First-principles data

ordered Sc0.5In0.25Ga0.25N (space group P2/m), (001) biaxial strain, ε_∥ = +2.4%, ε_⊥ = 0
functional: r²SCAN
mean distance to the nearest neighbour: 2.260 Å
shortest distance from Sc to its first shell of neighbours: 2.243 Å
longest distance from Sc to its first shell of neighbours: 2.305 Å

PdPtS4Cl4 (space group P-1)
functional: LDA
remark: doubtful: the gap is so narrow that the bands may be crossed or inverted
calculated band gap: 0.1 eV

ZrTi2SnS8 (space group P2/m), (001) biaxial strain, ε_∥ = +1.5%, ε_⊥ = 0
functional: r2SCAN+D3(BJ)
remark: without LO-TO splitting
highest zone-center phonon frequency: 368 cm-1

ZrAuAg4 (space group P6/mmm)
functional: r2SCAN+SOC
calculated band gap: 0.0 eV

PbHg2ZnTe4 (space group P3m1)
functional: evGW0@r2SCAN
remark: doubtful: the step to a band edge, which was taken from another method's bands, may not hold here
calculated band gap: 0.6 eV

Hf2WB2 (space group P4/mbm)
functional: HSE06
remark: doubtful: it includes the strain energy of another functional's geometry
formation energy: -0.6 eV/atom

Al4NP3 (space group R3m)
functional: PBEsol
elastic constant C13: 56.94 GPa
elastic constant C33: 212.6 GPa
elastic constant C44: 40.57 GPa
Poisson's ratio (Hill average): 0.303
Vickers hardness (empirical estimate): 6.663 GPa
longitudinal speed of sound in a polycrystal: 7.894 km/s

Ba3MgO4 (space group Pm-3m)
functional: vdW-DF2
transverse speed of sound in a polycrystal: 2.917 km/s
elastic Debye temperature: 350.1 K

CoNiSn2 (space group P-3m1)
functional: PBEsol
elastic constant C13: 99.82 GPa
elastic constant C33: 216.3 GPa
elastic constant C44: 94.77 GPa
Drude plasma energy (mean over directions): 5.975 eV
Drude plasma energy (in the basal plane): 6.605 eV
Drude plasma energy (along c): 4.453 eV

VFeCoGa (space group F-43m), -0.8% biaxial strain parallel to (001)
functional: SCAN
density of states within about 0.2 eV of the Fermi level: 0.524 states/eV per atom
mean Fermi velocity: 2.048 10⁵ m/s
spin polarisation near the Fermi level: 83.13 %
largest spin moment on one atom: 0.905 μB

Sc2BAlN4 (space group P3m1)
functional: r²SCAN
volume: 11 Å³/atom

In6N3PAs2 (space group P31m), at 6 gigapascals
functional: r²SCAN
density of states within about 0.4 eV of the Fermi level: 0.121 states/eV per atom

Y2Pt2Zn (space group Immm)
functional: r²SCAN
density of states within about 0.2 eV of the Fermi level: 0.608 states/eV per atom
Drude plasma energy (mean over directions): 4.251 eV
resistivity times mean free path, ρλ (mean over directions): 15.16 10⁻¹⁶ Ω m²

Sr2HfS4 (space group I4/mmm)
functional: PBEsol
elastic constant C13: 34.73 GPa
elastic constant C33: 127.2 GPa
elastic constant C44: 23.87 GPa
median energy of the optical transitions: 4.333 eV
Poisson's ratio (Hill average): 0.292
longitudinal speed of sound in a polycrystal: 4.891 km/s

27R-silicon carbide, uniaxially strained by -2% along [0001]
functional: PET-OMat-S (machine-learned potential)
volume: 10 Å³/atom
expt.: unstrained SiC (27-layer polytype, R3m): volume 10.34 Å³/atom (diffraction)

Mg6Au2Pd (space group P-3m1)
functional: rMS-RPBEl
formation energy: -0.5 eV/atom